We ran r2SCAN on La4CO3 (Cmmm, orthorhombic) and found that its principal plasma energy ratio ħω_p,mid/ħω_p,max is 0.97, its α_sol (flat surface) is 51 %, its light transmittance τv of a layer of thickness 200 nm under daylight illumination is 0.00 %, its Q_LSP (−ε′/ε″) at 555 nm is 0.00, its reflectivity R(λ = 555 nm) is 25 % and its difference in reflectivity between polarization directions at a wavelength of 555 nm is 7 points. We ran HSE06, of the electrons alone, at long wavelengths on K2TiO3 (potassium metatitanate) (Cmcm, orthorhombic) and found that its birefringence δ is 0.155 and its real part of the refractive index is 1.721. We ran HSE06 on AgZn2AlSe4 (I-4) and found that its calculated E_gap is 2.14 eV. We ran r2SCAN on the copper magnesium tin telluride Cu2MgSnTe4 (I-42m, tetragonal) and found that its κL along a at 300 K (BTE, r2SCAN) is 6.43 W/(m·K), its lattice thermal conductivity along the b axis at 300 K (BTE, r2SCAN) is 6.43 W/(m·K), its c-axis lattice thermal conductivity at 300 K from the Boltzmann transport equation with r2SCAN is 5.32 W/(m·K), its phonon MFP at 50% of cumulative κL at 300 K from the Boltzmann transport equation with r2SCAN is 118.0 nm, its isotope-pure κph at T = 300 K, averaged over directions (BTE, r2SCAN) is 6.16 W/(m·K) and its 4-phonon to total scattering rate ratio for heat-carrying modes (phonon BTE, r2SCAN, 300 K) is 17.8 %. Experimentally, CuGaTeSe (I-42d) has a band gap of 1.5 eV (film, optical transmittance and reflectance). When CuGaTeSe (I212121, orthorhombic) is calculated with r2SCAN, the calculated E_gap is 0.54 eV. When Y5As4Te (Immm, orthorhombic) is calculated with r²SCAN+rVV10, from the Fermi surface, the average plasma frequency ωp is 3.22 eV. We ran strained cells' levels (r²SCAN, without spin-orbit coupling) on In2Se3 (diindium triselenide) (Cc, monoclinic) (temperature: 600, bands: hse06, carriers: holes, doping: 19) and found that its deformation potential constant for holes is 2.1 eV. When Fe3Sn (P63/mmc) is measured, the volume is 13.98 Å³/atom (diffraction). We ran OFR2 on the Fe-Sn compound Fe3Sn (P63/mmc, hexagonal) and found that its V/N is 13.6 Å3/atom. We ran linear response in r²SCAN on Ho2NiSi (P21/m) and found that its total EPC strength is 0.22. We ran PBEsol, with HSE06's band energies on the cesium erbium telluride CsErTe2 (R-3m, rhombohedral) (remark: not converged) and found that its hole mobility parallel to the c axis of a uniaxial crystal is 11 cm² V⁻¹ s⁻¹. We ran Boltzmann equation in the hybrid HSE06 on RuP4 (C2221) (temperature: 300) and found that its orientationally averaged κph at T = 300 K from the BTE with HSE06 force constants is 36.68 W/(m·K), its lattice contribution to the thermal conductivity at 300 K, minimized over direction (Boltzmann equation, HSE06 hybrid functional) is 30.84 W/(m·K), its anisotropy factor κ_lat(max)/κ_lat(min) at T = 300 K from the BTE with the HSE06 hybrid functional is 1.37, its mean ratio of phonon linewidth to phonon frequency at 300 K from the Boltzmann equation with HSE06 force constants is 0.26 % and its wave-like tunneling fraction of κL at 300 K from the Boltzmann transport equation with HSE06 is 0.22 %. When Zr8O3N2 (C2/m, monoclinic) is calculated with isotropic Eliashberg theory in r²SCAN, the isotropic Eliashberg Tc (r2SCAN) is 0.0 K. When the samarium rhodium germanide Sm2Rh3Ge (R-3m, rhombohedral) is calculated with r2SCAN, the enthalpy of formation is -0.91 eV per atom. We ran r2SCAN on a (10-11) slab of potassium copper telluride KCu3Te3 (R-3, rhombohedral) and found that its surface energy per unit area is 0.31 J m-2. When ScCr(BO3)2 (R-3) is calculated with Boltzmann equation in r²SCAN+U (remark: without scattering by spins), the r2SCAN+U Boltzmann-transport phonon thermal conductivity anisotropy factor (highest/lowest direction) at T = 300 K is 1.26, the lowest directional κL at 300 K (r2SCAN+U, phonon BTE) is 21.05 W/(m·K) and the isotropically averaged lattice contribution to the thermal conductivity at 300 K (DFT+U, r2SCAN functional) is 24.71 W/(m·K). We ran r2SCAN on the thulium yttrium oxide TmYO3 (C2, monoclinic) and found that its V/N is 14.4 Å3/atom. We ran PBEsol, with the gap widened to HSE06's on the cadmium tin selenide Cd2SnSe4 (I-4, tetragonal) and found that its optical dielectric constant ε∞ with the gap opened to match HSE06 is 7.0 and its static dielectric constant with the band gap corrected to the HSE06 value is 10.4. We ran r²SCAN+rVV10 on BeHgSn2As4 (I-42m) and found that its shear modulus is 36 GPa and its modulus of elasticity in tension is 90 GPa. When the Dy-Ni-Be compound DyNi3Be2 (P6/mmm, hexagonal) is calculated with r2SCAN, the mass density is 8.17 g cm⁻³, the ΔE vs. competing phases is -22 meV per atom and the N(EF) is 0.42 per eV per atom. We ran HSE06 on NaSrBP2O8 (Cc, monoclinic) and found that its calculated Eg (direct) is 7.17 eV and its calculated band gap with SOC is 7.12 eV. We ran r2SCAN on CaSb3O6 (R-3, rhombohedral) and found that its light transmittance τv of a layer of thickness 10 nm under daylight illumination is 84 %, its Q_LSP (−ε′/ε″) at 633 nm is 0.00, its reflectivity R(λ = 633 nm) is 15 % and its difference in reflectivity between polarization directions at a wavelength of 633 nm is 4 points. When the lithium strontium nitride LiSrN (P42/mmc, tetragonal) is calculated with r²SCAN+rVV10, the enthalpy of formation is -0.64 eV per atom. We ran r²SCAN+rVV10 on CuHg2AlSe4 (I-42m) and found that its shear modulus is 18 GPa and its modulus of elasticity in tension is 50 GPa. When the Sc-Mg-In compound Sc5MgIn2 (P4/mmm, tetragonal) is calculated with r2SCAN, the net magnetization is 0.00 μ_B/atom.